| Crystal | Space group | System | Method | Remark | Formation energy [eV per atom] | experimental value |
|---|---|---|---|---|---|---|
| Mo2SeTe3 | P-3m1 | P-3m1 order with 20% unlike pairs | DFT (LDA) | doubtful: it includes the strain energy of another functional's geometry | -0.4 | - |
| monoclinic NaCuH2O2 | #5 | - | DFT-PBEsol | - | -0.9 | - |
| monoclinic RuCo3NiSi10 | #8 | - | DFT-PBEsol | - | -0.5 | - |
| rhombohedral Ag3Cu2CoSn2 | #160 | - | DFT-PBEsol | - | 0.2 | - |
| tetragonal VTaC2 | #123 | - | SevenNet-l3i5 (machine-learned potential) | - | -0.5 | - |
| zinc-blende CdS | F-43m | - | DFT-PBEsol | - | -0.6 | formation enthalpy = -0.765 eV per atom (give or take 0.022, at 298 K, by oxide melt solution calorimetry) |
| Hf3CN2 | P21/m | - | DFT-PBEsol | - | -1.7 | - |
| tetragonal Sr2HfNbO6 | #123 | - | DFT-PBEsol | doubtful: it includes the strain energy of another functional's geometry | -3.2 | - |